antiperovskite Sc3InB (Pm-3m): theory against experiment

Volume
- calculated, PET-OMAD-S (machine-learned potential): 19.92 Å³/atom
- calculated, r²SCAN: 20.52 Å³/atom
- calculated, optB88-vdW: 20.37 Å³/atom
- calculated, rev-vdW-DF2: 20.21 Å³/atom
- calculated, PBE: 20.61 Å³/atom
- calculated, LDA: 19.22 Å³/atom
- calculated, the learned potential PET-MAD, at its own relaxed structure and not DFT's: 20.57 Å³/atom
- calculated, PET-MAD-S 1.6 (machine-learned potential): 20.57 Å³/atom
- calculated, MACE-MPA-0 (machine-learned potential): 20.12 Å³/atom
- calculated, PBEsol: 19.95 Å³/atom
- calculated, revTPSS: 20.26 Å³/atom
- calculated, CHGNet 0.3.0 (machine-learned potential): 20.31 Å³/atom
- calculated, r2SCAN+rVV10: 20.35 Å³/atom
- calculated, BLYP: 21.31 Å³/atom
- measured: 18.96 Å³/atom (diffraction)

Lattice constant a
- calculated, PBEsol: 4.638 Å
- calculated, r²SCAN: 4.688 Å
- calculated, PBE: 4.688 Å
- measured: 4.56 Å (diffraction)